| Compound | Space group | System | Method | Remark | Result | experiment |
|---|---|---|---|---|---|---|
| Pd₄GeSi₃ | No. 6 | substitutional Sb impurity at the Si site (site 2 of 3), under -3% of biaxial strain in the (010) plane (on the ordered crystal's own axes), 8.33% Sb | revPBE | - | mean density of states in a window of roughly ±0.4 eV centred on EF 0.282 states/eV per atom | - |
| TiHfSi₄ | No. 13 | neutral Ti antisite on the Hf site, 24-atom cell | PBE | - | average nearest-neighbor outward relaxation at the defect site -0.031 angstrom; maximum host-atom displacement 0.063 angstrom | - |
| CuInS2 | P63/mmc | (11-20) surface, 3.9 Å film | PBE | - | surface energy 0.1 J/m2 | - |
| SC16 GaAs | Pa-3 | (110) surface, 7.3 Å film | HSE06 | doubtful: the cells may differ in a second way, such as a distortion that only some of them made, so their differences needn't come from the stated change | computed electronic band gap 1.2 eV | GaAs (phase not stated): band gap 1.5 eV (single crystal, (110) face, n-type, tunneling gap at clean surface region, scanning tunneling spectroscopy) |
| alpha-ThSi₂ | - | neutral Si vacancy, 30-atom cell, Th-rich | PBEsol | - | formation enthalpy -0.5 eV | - |
| wurtzite MgSe | P63mc | (11-20) surface, 6.3 Å film | PW91 | - | electron affinity χ 3.0 eV | - |
| GeSiO₄(001) surface | No. 4 | 21.4 Å film | HSE06@PBE | - | ionization potential 9.5 eV | - |
| AlInO₃ | No. 155 | substitutional Cd impurity at the In site, 1 in 8 | PET-OMat-S (machine-learned potential) | - | ΔE_sub 2.1 eV | - |
| PtS | P42/mmc | - | LDA | - | mean atomic volume 18 Å3/atom | volume 18.36 Å³/atom (diffraction) |
| HgCdZnMgSe₄ | No. 6 | - | PBE | - | mean atomic volume 28 Å3/atom | - |
| ZnSiO₃ | No. 155 | - | MACE-MPA-0 (machine-learned potential) | - | formation energy per atom -2.2 eV atom⁻¹ | ZnSiO3 (phase not stated): formation enthalpy -306.95 kcal/mol (298 K) |
| Al₂PAs | No. 8 | substitutional Zn impurity at the Al site (next to 1 As and 3 P), under -3.6% of biaxial strain in the (11-20) plane ({110} on the underlying cubic axes), 1 in 18 | r²SCAN | doubtful: it includes the strain energy of another functional's geometry | ΔE_sub 1.5 eV | - |
| Nb5Te4 | I4/m | (001) surface, 7.3 Å film | PET-OMat-S (machine-learned potential) | - | surface energy 1.0 J/m2 | - |
| TaYO₄(100) surface | No. 4 | 15.3 Å film | PBEsol | - | computed electronic band gap 2.9 eV | bulk TaYO4 (phase not stated): optical gap 5.0 eV (luminescence excitation spectrum) |
| InSbTe₃ | No. 160 | - | PBE+D3(BJ) | doubtful | mean density of states in a window of roughly ±0.2 eV centred on EF 0.178 states/eV per atom | - |
| MgCd3O4 | Pm-3m | - | PBE | - | mean atomic volume 13 Å3/atom | - |
| Mg3SeTe2 | I-4m2 | Mn substituting for Mg (next to 2 Se and 2 Te), 16.7% Mn | HSE06 | - | computed width of the largest electronic gap close to EF 2.718 eV; computed gap between the highest occupied and lowest unoccupied levels 2.718 eV; total magnetic moment per cell 5 μ_B; maximum site-projected spin moment 4.498 μ_B | - |
| In₂TeSe | - | 2D slab | PBEsol | - | ionization potential 5.0 eV | - |
| VBiN₂F₂(010) surface | No. 65 | 7.5 Å film | LDA | - | mean density of states in a window of roughly ±0.2 eV centred on EF 0.423 states/eV per atom; DOS spin polarization near EF 57.24 %; maximum site-projected spin moment 0.418 μ_B | - |
| TiMoC | P3m1 | (11-20) surface, 7.5 Å film | PBE | - | mean density of states in a window of roughly ±0.2 eV centred on EF 0.796 states/eV per atom | - |
| Zn₂HgSeTe₂ | No. 156 | - | PET-MAD-S 1.6 (machine-learned potential) | - | bulk elastic modulus 46 GPa | - |
| NbYO₄(001) surface | No. 13 | 7.9 Å film | PBEsol | - | ionization potential 7.2 eV | - |
| Al₄As₃P | No. 6 | - | PBE | - | mean atomic volume 23 Å3/atom | - |
| SnGe | No. 51 | - | PBEsol | - | mean density of states in a window of roughly ±0.4 eV centred on EF 0.101 states/eV per atom | - |